| crystal | symmetry | experiment | functional | result |
|---|---|---|---|---|
| γ-Si3N4 | - | formation enthalpy -776 kJ/mol (powder, oxide melt drop solution calorimetry) | DFT (PBE) | formation energy from the elements -0.92 eV/atom |
| tetragonal Ti2H3 | P-4m2, No. 115 | - | DFT (PBEsol) | net magnetic moment μ 0.00 μB/atom |
| tetragonal In3Ta5 | P4/mmm, No. 123 | - | DFT (PBE) | cell volume per atom 21.5 Å³ per atom |
| CaRh2B2 | Fddd | - | DFT (PBE) | ρ 6.10 g/cm³; signed distance to the hull of all other phases (positive above) -22 meV/atom; cohesive energy of the solid 5.78 eV/atom; DOS(E_F) 0.18 per eV per atom |
| tetragonal Tl2CdRbP3 | P4_2/mmc, No. 131 | - | r2SCAN meta-GGA | formation energy from the elements -0.11 eV/atom |
| trigonal Cu2YLiP2 | P-3m1, No. 164 | - | r2SCAN meta-GGA | shear elastic modulus 62 GPa; Young modulus 152 GPa |
| SrHgO2 | R-3m | - | DD-r2SCANH with spin-orbit coupling | DD-r2SCANH minimum direct gap minus fundamental gap 0.21 eV |
| hexagonal RbCdCO3F | P-6c2, No. 188 | band gap 5.35 eV (optical absorption edge) | DD-r2SCANH with spin-orbit coupling | theoretical band-gap energy 7.46 eV |
| orthorhombic PdCd2O4 | Pbam, No. 55 | - | r2SCAN meta-GGA | net magnetic moment μ 0.00 μB/atom |
| trigonal NbTaTe4 | P-3m1, No. 164 | - | r2SCAN+D4 | formation energy from the elements -0.46 eV/atom |
| monoclinic Sr9P5N12 | C2/m, No. 12 | - | HSE06 hybrid DFT | cell volume per atom 15.7 Å³ per atom |
| CrV2O7 | C2 | - | r2SCAN meta-GGA | cell volume per atom 12.7 Å³ per atom |
| orthorhombic BiSb | Imm2, No. 44 | - | r2SCAN+D4 | cell volume per atom 33.2 Å³ per atom |
| cubic Nb3MnN3 | Pm-3m, No. 221 | - | r2SCAN meta-GGA | net magnetic moment μ 0.58 μB/atom |
| NaH2PO4 | Fdd2 | - | HSE06 hybrid DFT | theoretical direct gap E_g^dir 7.67 eV |
| rhombohedral BaSiF6 | R-3m, No. 166 | - | DD-r2SCANH with spin-orbit coupling | theoretical band-gap energy 13.90 eV |
| ZrOsP | Pnma | - | DFT (PBE) | cell volume per atom 15.5 Å³ per atom |
| Ba3BiN | P63/mmc | - | r2SCAN+rVV10 | bulk modulus K 29 GPa |
| α-MgH2 | P4_2/mnm, No. 136 | formation enthalpy -75.3 kJ/mol (rutile) | r2SCAN meta-GGA | formation energy from the elements -0.27 eV/atom |
| H3PO | R3m | - | r2SCAN+D4 | net magnetic moment μ 0.00 μB/atom |
| orthorhombic Na2O2 | Immm, No. 71 | - | r2SCAN meta-GGA | net magnetic moment μ 0.00 μB/atom |
| Cs2Be3TeSe3 | Cc | - | HSEsol | theoretical band-gap energy 3.14 eV |
| orthorhombic Al2HgTe4 | Cmce, No. 64 | - | r2SCAN+rVV10 | net magnetic moment μ 0.00 μB/atom |
| orthorhombic Fe4LuGe2 | Pnnm, No. 58 | - | r2SCAN meta-GGA | net magnetic moment μ 1.38 μB/atom |